Simulation summary

## As1 Co3 Fe3 Li1 P3 (P-6m2)
r2SCAN results
volumetric mass density: 6.53 g/cm3
decomposition energy ΔEd (compound minus competing phases): 84 meV/atom
cohesion energy: 4.27 eV per atom
DOS at EF: 0.25 per eV per atom

## SiO2 (I-43m)
r2SCAN0 results
V/N: 19 Å³/atom
lab value: SiO2 (P3121): volume 12.56 Å³/atom (diffraction)

## Mn1 O6 Ti2 (P42/mnm)
HSE06 results
enthalpy of formation: -2.6 eV per atom

## Fe1 Mo1 Si1 (Pnma), double counting: fixed, bands: r2scan, kelvin: 600
r2SCAN+DMFT at 600 K with a fixed double counting, paramagnetic results
gap in the paramagnetic DMFT spectral function: 0.0 eV
largest dynamically screened local magnetic moment along a single axis in the paramagnetic phase (DMFT): 0.79 μ_B